Simulation summary

| crystal | symmetry | case | observed | functional | remark | result |
|---|---|---|---|---|---|---|
| AlGa2P3 | #156 | keeping the AlGa2As3 lattice | - | MACE-MPA-0 (machine-learned potential) | - | elastic stiffness constant C44 34.57 GPa; VRH Poisson's ratio 0.187; longitudinal wave speed cL in a polycrystal 5.691 km s⁻¹; shear sound speed (polycrystalline) 3.532 km s⁻¹; ΘD (elastic) 404.5 K |
| CdInAlO4 | #160 | - | - | SevenNet-0+D3(BJ) (machine-learned potential) | - | elastic stiffness constant C44 18.80 GPa; VRH Poisson's ratio 0.404; longitudinal wave speed cL in a polycrystal 5.697 km s⁻¹; shear sound speed (polycrystalline) 2.287 km s⁻¹; ΘD (elastic) 332.4 K |
| SnN | #225 | - | - | r2SCAN | - | elastic stiffness constant C44 61.48 GPa |
| fcc vanadium dihydride | - | - | - | WC | - | elastic stiffness constant C44 106.5 GPa; VRH Poisson's ratio 0.280; longitudinal wave speed cL in a polycrystal 8.246 km s⁻¹; shear sound speed (polycrystalline) 4.562 km s⁻¹; ΘD (elastic) 829.7 K |
| In4Sb3Bi | #115 | - | - | SevenNet-0+D3(BJ) (machine-learned potential) | - | elastic stiffness constant C44 13.38 GPa; VRH Poisson's ratio 0.376; longitudinal wave speed cL in a polycrystal 3.042 km s⁻¹; shear sound speed (polycrystalline) 1.354 km s⁻¹; ΘD (elastic) 137.9 K |
| hexagonal indium nitride | - | - | Knoop hardness 1140 kgf/mm² (wurtzite), Debye temperature 660 K (298 K); InN (P63mc): C44 55 GPa (film, grazing-incidence inelastic x-ray scattering) | PBEsol+D3(BJ) | doubtful | elastic stiffness constant C44 41.48 GPa; VRH Poisson's ratio 0.343; Vickers hardness HV from an empirical formula 6.917 GPa; longitudinal wave speed cL in a polycrystal 5.274 km s⁻¹; shear sound speed (polycrystalline) 2.579 km s⁻¹; ΘD (elastic) 345.7 K |
| N-phase sodium niobate | - | - | - | PBEsol | - | elastic stiffness constant C44 42.36 GPa; VRH Poisson's ratio 0.301; longitudinal wave speed cL in a polycrystal 6.445 km s⁻¹; shear sound speed (polycrystalline) 3.436 km s⁻¹; ΘD (elastic) 500.3 K |
| CsCd4P3 | #166 | - | - | PBEsol | - | elastic stiffness constant C44 20.90 GPa; VRH Poisson's ratio 0.280; longitudinal wave speed cL in a polycrystal 3.695 km s⁻¹; shear sound speed (polycrystalline) 2.043 km s⁻¹; ΘD (elastic) 230.9 K |